First-principles data

TaNb3C2N2 (space group R-3m) by DFT (PBE) => cell volume per atom 11.0 Å3/atom
ScTeCl, ultrathin sheet, in the GaTeCl lattice by r²SCAN+rVV10 => calculated Eg^dir 2.223 eV
MoCrSb4 (space group P2), (010)-plane biaxial strain: -3%, cell clamped out of plane by DFT (PBE) => average DOS within approximately ±0.4 eV of the Fermi level 0.687 states/eV per atom, largest atomic spin magnetic moment 2.504 μ_B, E_strained − E_unstrained 31.17 meV/atom, mean in-plane normal stress in the tension-positive convention -7.503 GPa
Na2Zn2O3 (space group P4_32_12), biaxially strained by -1% in the (100) plane by DFT (PBEsol) => hole effective mass (harmonic mean over directions) 0.922 mₑ, E_strained − E_unstrained 1.057 meV/atom, mean in-plane normal stress in the tension-positive convention -1.174 GPa
CaNb2O6 (space group R3), on the lattice of PbNb2O6 by HSE06@PBE => calculated bandgap 5.00 eV
HfCrNbN3 (space group I4mm) by DFT (PBE) => resistivity–mean free path product in the basal plane 6.600 10⁻¹⁶ Ω m²
2H-NbS2 (space group P63/mmc), at 4 GPa by PBE+D3(BJ) (remark: without LO-TO splitting) => top zone-centre optical mode 415 cm^-1; vs experiment: NbS2 (3-layer polytype, R3m) at ambient pressure: highest zone-centre phonon = 450 cm⁻¹ (Raman spectroscopy)
MoReS2Se2, sheet by WC => average DOS within approximately ±0.2 eV of the Fermi level 0.474 states/eV per atom
Ru2CoNiSi8 (space group Cm), [010] axis strained uniaxially by -1% by DFT (PBEsol) => distance from silicon to the furthest atom in its first coordination sphere 2.815 Å, mean lateral strain ε_lat 0.369 %
LiPbGe (space group P63/mmc) by MACE-MPA-0 (machine-learned potential) (remark: doubtful: the cell is unstable against strain in DFT) => elastic stiffness c11 39.90 GPa, elastic stiffness c12 59.46 GPa, elastic stiffness c13 10.20 GPa, elastic stiffness c33 73.39 GPa, elastic stiffness c44 6.67 GPa
Ga4SeS3 (space group P3m1), +1.5% biaxial strain in the (0001) plane by PBE+D3(BJ) => strain perpendicular to the (0001) plane -0.833 %
YbScSi2 (space group Amm2) by DFT (PBE) => lowest optical phonon frequency at Γ (imaginary shown as negative) 130.5 cm^-1
TlBr, ultrathin sheet by PW91 => ionization potential 5.45 eV
HfZrTi2O8 (space group I-4m2) by DFT (PBEsol) => cell volume per atom 12.1 Å3/atom
Zr2CAl MAX phase (space group P63/mmc) by revPBE => cell volume per atom 17.7 Å3/atom
L1₁-ordered CuPt by LAK => average DOS within approximately ±0.2 eV of the Fermi level 0.394 states/eV per atom, average Fermi velocity 7.956 10⁵ m/s
PbFe2HfO6 (space group R32), in the BaFe2HfO6 lattice by DFT (PBEsol) => average distance from each atom to its closest neighbor 2.002 Å, average nearest-neighbor distance at the 12-coordinate Pb site 2.742 Å
In3PSb2 (space group Fmmm) by DFT (PBE) => calculated bandgap 0.00 eV
Ag5CuSn2 (space group Pmm2) by r2SCAN meta-GGA => lattice parameter a 4.719 Å, b 5.897 Å, c-axis length 5.198 Å, density 9.647 g/cm³, average distance from each atom to its closest neighbor 2.887 Å
CdNiPCl (space group I-4m2) by RPBE => average DOS within approximately ±0.2 eV of the Fermi level 0.701 states/eV per atom
layered perovskite Sr2MoO4 by LAK (remark: doubtful: it includes the strain energy of another functional's geometry) => enthalpy of formation -2.77 eV/atom
Sn2AlBiO6 (space group Fm-3m), under 6 GPa by SCAN => cell volume per atom 12.1 Å3/atom
MnCdGa4 (space group I4/mcm) by DFT (PBE) => largest atomic spin magnetic moment 2.780 μ_B
AgNO3 (space group R3m), on the lattice of KNO3 by DFT (PBE) => lowest optical phonon frequency at Γ (imaginary shown as negative) -178.1 cm^-1, mean clamped-ion dielectric constant 2.761, n∞ (orientational average) 1.661, birefringence Δn (ne − no) -0.324; vs experiment: unstrained AgNO3 (Pbca): refractive index = 1.729 (at 589 nm)
Li2MnN2 (space group P-3m1), [1-100] axis strained uniaxially by -0.75% by r2SCAN meta-GGA => net spin moment 0.60 μ_B/atom
Pb2PNbO6 (space group Pmm2), on the lattice of Pb2AsNbO6 by LAK => calculated bandgap 0.38 eV
AuCu3-type YIn3 (space group Pm-3m) by DFT (PBE) => density 7.151 g/cm³, average distance from each atom to its closest neighbor 3.289 Å, lattice parameter a 4.651 Å, average nearest-neighbor distance at the 12-coordinate In site 3.289 Å; vs experiment: a = 4.594 Å (300 K, X-ray diffraction)
beta-AgBiSe2 by DFT (PBEsol) => enthalpy of formation -0.26 eV/atom; vs experiment: AgBiSe2 (P-3m1): formation enthalpy = -94.1 kJ/mol (298 K, EMF)
CdHgSTe (space group P3m1), -1% biaxial strain in the (0001) plane by DFT (PBEsol) => cell volume per atom 29.3 Å3/atom
α-Ga, ε = -2.4% along [010], all other strain components zero by DFT (PBEsol) => lowest optical phonon frequency at Γ (imaginary shown as negative) 74.88 cm^-1
DyNiSn4 (space group Cmmm) by DFT (PBE) => enthalpy of formation -0.35 eV/atom
Ge2C3 (space group R3m), (0001)-plane biaxial strain: -2.25%, cell clamped out of plane by rev-vdW-DF2 => average DOS within approximately ±0.2 eV of the Fermi level 0.119 states/eV per atom, E_strained − E_unstrained 14.73 meV/atom, mean in-plane normal stress in the tension-positive convention -9.553 GPa